[PBEsol] NaSrTa2O6 [Cmmm], -2% biaxial strain in the (001) plane: atomic volume = 12.2 Å^3/atom
[PET-OMat-S (machine-learned potential)] ordered NiGa0.25Al0.75 [#123]: elastic tensor component C44 = 111.5 GPa
[rev-vdW-DF2] PbO [#36], at the lattice parameters of SnO: theoretical lowest direct band-gap energy E_dir = 1.766 eV; vs measured: unstrained PbO (P4/nmm): smallest direct gap = 2.84 eV (300 K, optical absorption)
[PET-OMat-S (machine-learned potential)] ordered Mg0.2Hg0.8Te [#119]: atomic volume = 36.5 Å^3/atom
[MACE-MPA-0 (machine-learned potential)] KAg2AuO2 [Imm2] (remark: doubtful: it relaxed to a cell whose proportions differ from the given one's by over 8%): formation energy = -0.30 eV atom⁻¹
[CHGNet 0.3.0 (machine-learned potential)] SrAl2Si2 [#164], +2% axial strain in the [0001] direction (remark: without LO-TO splitting): highest optical phonon frequency at Γ = 229 cm^-1
[PET-OMat-S (machine-learned potential)] ordered Sn0.2Si0.8C [#160], biaxial ε_∥ = +2%, (10-10) plane: total energy per atom referenced to zero strain = 12.39 meV per atom, average of the two in-plane principal stresses (tension taken as positive) = 8.345 GPa
[PBEsol] HgZnGa4S8 [#5]: theoretical lowest direct band-gap energy E_dir = 1.540 eV